[MACE-MPA-0 (machine-learned potential)] BiScO₃ (I4/mcm, no. 140): volume = 13.4 Å³ per atom; vs measured: BiScO3 (C2): volume 13.73 Å³/atom (diffraction)
[LDA] w-BN (P63mc): electron effective mass = 0.41 electron masses